Simulation summary

Fe2TiSi in Fm-3m, No. 225; HSE06; calculated band gap: 1.93 eV; vs measured: Fe2TiSi (full Heusler L2_1, Fm-3m): band gap = 0.4 eV (film, 300 K, optical absorption)
PtSn7W8O32 in C2, No. 5; r²SCAN; energy of formation: -1.95 eV/atom
NdCoAsH in P4/nmm, No. 129, (101) face; r²SCAN; work function: 4.12 eV
Ag3HfTe4 in P-43m, No. 215, (100) face; r²SCAN; surface energy: 0.29 J/m2
ordered Sr0.25Ca0.75Ag in Pmm2, No. 25; r²SCAN; volume: 28.0 Å³/atom
Ba3PbTe4 in Pmmm; HSE06; calculated band gap: 2.18 eV
Hf2Zr2N3 in C2/m, No. 12; r²SCAN; density: 10.19 g/cm³; energy above competing phases: 32 meV/atom; cohesive energy: 7.21 eV/atom; states at Fermi level: 0.35 per eV per atom
BaMn2O3 in Immm, No. 71; HSE06; volume: 14.1 Å³/atom; vs measured: volume = 14.23 Å³/atom (diffraction)